Computed values

| Compound | Space group | System | observed | Theory | Volume [Å³/atom] |
|---|---|---|---|---|---|
| SrPbHfTiO6 | Pmmm | -3% biaxial strain in the (001) plane | - | PET-OMAD-S+D3(BJ) (machine-learned potential) | 12.1 |
| WTiV2S8 | C2/m | - | - | PBE | 18.4 |
| Cs2LiScCl6 (cesium lithium scandium chloride) | R-3m | - | volume = 27.66 Å³/atom (diffraction) | MACE-MPA-0 (machine-learned potential) | 29.1 |
| NbVO5 (niobium vanadium oxide) | Cm | - | - | PBE+U | 13.5 |
| PtAuIn4 | R-3m | +1.5% biaxial strain in the (0001) plane | - | SevenNet-l3i5 (machine-learned potential) | 24.0 |
| ordered Sc0.5Al0.5N | R-3m | - | - | LDA | 9.5 |
| ordered Sn0.25Si0.75O2 | Immm | - | - | PBEsol | 8.9 |
| Ba2CaAs2 (barium calcium arsenide) | Cmc2_1 | ε_biax = +2.4% in the (001) plane | - | PET-MAD-S 1.6 (machine-learned potential) | 36.9 |